CaTlTeI (R3m), neutral I interstitial, 28-atom cell / HSE06 hybrid DFT / theoretical largest gap near E_F 2.436 eV / theoretical E_LUMO − E_HOMO 0.000 eV
Rb₂ZrCl₄Br₂ (I4/m, #87) / r2SCAN meta-GGA / theoretical largest gap near E_F 3.623 eV / theoretical E_LUMO − E_HOMO 3.623 eV [lab value: Rb2ZrCl4Br2 (alloy, Fm-3m): optical gap 3.78 eV (optical band gap)]
SnZrBr6 (R-3), Se substituting for Br, 1 in 24 / HSE06 hybrid DFT / theoretical largest gap near E_F 1.191 eV / theoretical E_LUMO − E_HOMO 0.894 eV / M_tot per cell 1 Bohr magnetons / maximum local spin moment 0.297 Bohr magnetons
FrNbOBr₄ (C2, #5), neutral bromine monovacancy (site 1 of 2), 35-atom supercell / HSE06 hybrid DFT / theoretical largest gap near E_F 2.053 eV / theoretical E_LUMO − E_HOMO 0.769 eV / M_tot per cell 1 Bohr magnetons
In₃Ga₂AlAs₆ (Pmm2, #25), germanium at the gallium position, 1 out of 4 / HSE06 hybrid DFT / theoretical largest gap near E_F 0.383 eV / theoretical E_LUMO − E_HOMO 0.000 eV
In₅Al₂Sb₇ (P1, #1) / HSE06 hybrid DFT / theoretical largest gap near E_F 0.707 eV / theoretical E_LUMO − E_HOMO 0.707 eV
Zn₄S₃Te (Amm2, #38), selenium at the tellurium position, 1 out of 4 / DD-PBE0 / theoretical largest gap near E_F 2.059 eV / theoretical E_LUMO − E_HOMO 2.059 eV
rock-salt CaO, cadmium at the calcium position, 1 out of 16 / evGW0@r2SCAN / theoretical largest gap near E_F 5.806 eV / theoretical E_LUMO − E_HOMO 5.806 eV [lab value: undoped CaO (Fm-3m): band gap 7.0 eV]
Ag₃PSe₄ (Pmn2₁, #31), germanium at the selenium position (site 1 of 3), 1 out of 16 / HSE06 hybrid DFT / theoretical largest gap near E_F 1.216 eV / theoretical E_LUMO − E_HOMO 1.216 eV
trigonal LiNbO₃ / DD-RSH-CAM / theoretical largest gap near E_F 6.094 eV / theoretical E_LUMO − E_HOMO 6.094 eV [lab value: optical gap 3.8 eV (optical absorption)]
Cu₃V₂O₈ (P2₁/c, #14), sulfur at the oxygen position (site 1 of 4), 1 out of 16 / HSEsol (remark: not the ground state) / theoretical largest gap near E_F 2.076 eV / theoretical E_LUMO − E_HOMO 2.076 eV / M_tot per cell 6 Bohr magnetons / maximum local spin moment 0.765 Bohr magnetons [lab value: undoped Cu3V2O8 (phase not stated): band gap 2.28 eV (hydrothermal synthesis with PVP)]
Ag₂CuPO₄ (P1, #1), neutral oxygen monovacancy (site 3 of 4), 32-atom supercell / DFT (PBEsol) / theoretical largest gap near E_F 0.842 eV / theoretical E_LUMO − E_HOMO 0.842 eV
PoSbI (C2/m, #12), silicon at the antimony position, 1 out of 12 / HSE06+D3(BJ) / theoretical largest gap near E_F 0.295 eV / theoretical E_LUMO − E_HOMO 0.000 eV
K2NiF4-type K₂ZnF₄ / r2SCANh / theoretical largest gap near E_F 6.278 eV / theoretical E_LUMO − E_HOMO 6.278 eV
Zn₃Al₂Se₆ (R3, #146) / HSE06 hybrid DFT / theoretical largest gap near E_F 2.805 eV / theoretical E_LUMO − E_HOMO 2.805 eV
MgHgZn₄S₆ (P3m1, #156), neutral antisite magnesium on the zinc sublattice (site 1 of 4), 36-atom supercell / HSE06 hybrid DFT / theoretical largest gap near E_F 2.097 eV / theoretical E_LUMO − E_HOMO 2.097 eV